CuGaAsBr (space group #24), uniaxial [100] strain of -2.25%, laterally clamped
functional: PBE
average nearest-neighbor distance: 2.430 angstrom
minimum first-shell coordination distance d_min of Cu: 2.346 angstrom
longest Cu–X distance (X = first-shell neighbor): 2.608 angstrom

α-AlF3 (space group #167), [1-100]–[11-20] shear strain: +2.25%
functional: PBEsol
energy difference ΔE with respect to the unstrained lattice: 1.323 meV/atom
tangential stress: 1.690 GPa

rhombohedral BiFeO3 (space group #161), +2% [0001] uniaxial strain
functional: PBEsol
remark: not the ground state
magnetization M: 0.65 μB per atom
measured: BiFeO3 (perovskite): saturation moment per atom = 0.01 μB (in a saturating field, 5 K, weak ferromagnetism of canted antiferromagnet, epitaxial film, SQUID magnetometry)

CdI2-type MgI2 (space group P-3m1)
functional: SevenNet-0+D3(BJ) (machine-learned potential)
average volume per atom: 33.6 A^3/atom
measured: volume = 34.18 Å³/atom (150 K, diffraction)

Al3NPAs (space group P3m1), -1.2% uniaxial strain along [0001]
functional: r²SCAN+D4
energy difference ΔE with respect to the unstrained lattice: 1.674 meV/atom
uniaxial tensile stress (negative in compression): -2.528 GPa

SrRuO3 (space group #140), uniaxial [110] strain of +3%, laterally clamped
functional: LDA
magnetization M: 0.29 μB per atom
measured: unstrained SrRuO3 (orthorhombic perovskite, Pnma): saturation moment per atom = 0.32 μB (single crystal, magnetization)

Ga2Al2N3P (space group #25)
functional: MS2
formation energy per atom: -0.75 eV per atom

AgCuIn2 (space group #47)
functional: PBEsol
density of electronic states g(E) within roughly 0.2 eV on either side of the Fermi level: 0.308 states/eV per atom
Fermi velocity averaged over the Fermi surface: 10.35 10⁵ m/s

ordered In0.5Ga0.5Te (space group #187)
functional: PBE+D3
average volume per atom: 34.1 A^3/atom

Li2O (space group #224)
functional: PBE
average volume per atom: 12.1 A^3/atom
measured: Li2O (Fm-3m): volume = 8.18 Å³/atom (diffraction)

Ag3Pt (space group #221), +2.25% isotropic strain within the (001) plane
functional: PBEsol
Fermi velocity averaged over the Fermi surface: 8.490 10⁵ m/s
energy difference ΔE with respect to the unstrained lattice: 3.951 meV/atom
average in-plane stress (σ_xx + σ_yy)/2 (tensile > 0): 1.960 GPa

CuAlO2 (space group #123)
functional: PBE+D3(BJ)
remark: doubtful
c lattice constant: 3.220 angstrom

Cu6TaVSe8 (space group P-4m2), -1% biaxial strain in the (001) plane
functional: PBEsol
average volume per atom: 21.1 A^3/atom

Al4P2AsSb (space group #25), under an applied pressure of 1.5 GPa
functional: LDA
calculated energy gap: 0.45 eV

MnNiAs (space group #189), under an applied pressure of 6 GPa
functional: revPBE
calculated energy gap: 0.00 eV

hexagonal close-packed Y
functional: PBEsol+SOC
density of electronic states g(E) within roughly 0.2 eV on either side of the Fermi level: 1.942 states/eV per atom
Fermi velocity averaged over the Fermi surface: 2.768 10⁵ m/s

Zr2WMoS8 (space group #6), +1% isotropic strain within the (001) plane
functional: GFN1-xTB (tight binding)
remark: doubtful: it relaxed to a cell whose proportions differ from the given one's by over 8%
average volume per atom: 19.4 A^3/atom

Ga6NP2As3 (space group #156)
functional: PBEsol
formation energy per atom: -0.23 eV per atom

CuPt-ordered InAlP2 (space group R3m)
functional: PBEsol
E_rel (reference: P3m1 ordering, 17% unlike pairs): -3.772 meV/atom

MgCdZn2O4 (space group #156)
functional: PET-OMAD-S (machine-learned potential)
average volume per atom: 12.8 A^3/atom

Ta2Si (space group #164)
functional: PBE
density of electronic states g(E) within roughly 0.2 eV on either side of the Fermi level: 0.411 states/eV per atom
Fermi velocity averaged over the Fermi surface: 4.722 10⁵ m/s

B1 MgO, +4.5% isotropic strain within the (111) plane
functional: PBEsol
average volume per atom: 10.0 A^3/atom
measured: unstrained MgO (Fm-3m): volume = 9.33 Å³/atom (diffraction)

low quartz (SiO2)
functional: vdW-DF-C09
calculated energy gap: 5.63 eV
measured: band gap = 9.0 eV (quartz, approximate)

2H-WSe2 (space group #194)
functional: PBE+D3(BJ)
average volume per atom: 19.9 A^3/atom
measured: volume = 20.15 Å³/atom (diffraction)

NaNbO3 (space group #38), -3% [010] uniaxial strain
functional: GW (G0W0 from PBE)
calculated energy gap: 3.41 eV
measured: unstrained NaNbO3 (Pbcm): band gap = 3.26 eV

rhombohedral Sb, +0.5% [11-20] uniaxial strain
functional: PBEsol
lattice parameter a: 4.311 angstrom
c lattice constant: 11.00 angstrom
volumetric mass density: 6.831 g/cm³
average nearest-neighbor distance: 2.917 angstrom
minimum first-shell coordination distance d_min of Sb: 2.917 angstrom
longest Sb–X distance (X = first-shell neighbor): 3.289 angstrom
measured: unstrained Sb (grey, R-3m): density = 6.68 g/cm³ (293 K); unstrained Sb (grey, rhombohedral, R-3m): a = 4.308 Å

cubic Rb2SiF6, uniaxial [001] strain of +1%, laterally clamped
functional: PBE
average nearest-neighbor distance: 2.024 angstrom
minimum first-shell coordination distance d_min of Rb: 3.089 angstrom
longest Rb–X distance (X = first-shell neighbor): 3.101 angstrom

VBrCl (space group #8), +1% [100] uniaxial strain
functional: MACE-MPA-0+D3(BJ) (machine-learned potential)
remark: doubtful
energy difference ΔE with respect to the unstrained lattice: 0.459 meV/atom
uniaxial tensile stress (negative in compression): 0.638 GPa

MoS2, free-standing 2D crystal, +1.5% in-plane biaxial strain
functional: PET-MAD-S 1.6 (machine-learned potential)
lowest optical phonon frequency at Γ (imaginary shown as negative): 255.5 1/cm

PbCdTe2 (space group #187)
functional: r²SCAN+rVV10
density of electronic states g(E) within roughly 0.2 eV on either side of the Fermi level: 0.265 states/eV per atom

VWO5 (space group #51)
functional: PET-OMat-S (machine-learned potential)
incompressibility: 216 GPa

Co (space group #225)
functional: r2SCAN
incompressibility: 216 GPa
measured: bulk modulus = 182 GPa (300 K)